{"formula": "monoclinic UCo₂Ni₂In", "sg": "Pm, monoclinic", "xc": "v2-sregTM", "theoretical band gap [eV]": 0.0}
{"formula": "Cs2RuCl5Br", "sg": "I4mm", "case": "+1.5% uniaxial strain along [100], other dimensions held", "xc": "hybrid DFT (HSE06)", "net moment [μB/atom]": 0.2}
{"formula": "trigonal NaTlZn₂P₂", "sg": "P3̄m1, trigonal", "xc": "hybrid DFT (HSE06)", "theoretical band gap [eV]": 1.0}
{"formula": "orthorhombic HgGaF₅", "sg": "Immm, orthorhombic", "xc": "r²SCANh", "theoretical band gap [eV]": 3.6}
{"formula": "monoclinic MnPt₂Co₃", "sg": "C2/m, monoclinic", "xc": "DFT-PBEsol", "volume [Å³/atom]": 12}
{"formula": "rhombohedral MgZn₄Se₄Te", "sg": "R3m, rhombohedral", "xc": "DFT-PBEsol", "remark": "doubtful: the gap is so narrow that the bands may be inverted", "hole mass (harmonic mean over directions) [m_e]": 0.343}
{"formula": "rhombohedral C₃H₁₂GaN", "sg": "R3m, rhombohedral", "case": "at 8 gigapascals", "xc": "r²SCAN+D4", "volume [Å³/atom]": 7, "experiment": "C3H12GaN (R3m) at ambient pressure: volume 9.78 Å³/atom (150 K, diffraction)"}
{"formula": "tetragonal Sr₂Sc₂O₅", "sg": "P4/mmm, tetragonal", "xc": "vdW-DF2", "lowest optical phonon at the zone centre (negative if imaginary) [cm⁻¹]": 27.45}
{"formula": "orthorhombic TaNbBiO₇F", "sg": "Amm2, orthorhombic", "xc": "rMS-RPBEl", "energy of formation [eV/atom]": -1.9}
{"formula": "rhombohedral Pd₄Tl₃", "sg": "R3̄, rhombohedral", "xc": "DFT-PBEsol", "density of states within about 0.4 eV of the Fermi level [states/eV per atom]": 0.388, "shear modulus (Hill average) [GPa]": 24.30, "Young's modulus (Hill average) [GPa]": 67.89, "elastic constant C11 [GPa]": 154.4, "elastic constant C12 [GPa]": 110.6, "elastic constant C13 [GPa]": 65.40}
{"formula": "orthorhombic Mo₂Ag₃Co₃", "sg": "Amm2, orthorhombic", "xc": "TM", "density of states within about 0.2 eV of the Fermi level [states/eV per atom]": 0.975, "spin polarisation near the Fermi level [%]": 8.96, "largest spin moment on one atom [μB]": 1.158}
{"formula": "ZrSnSSe₃", "case": "nanosheet", "xc": "DFT-PBEsol", "work function [eV]": 5.9}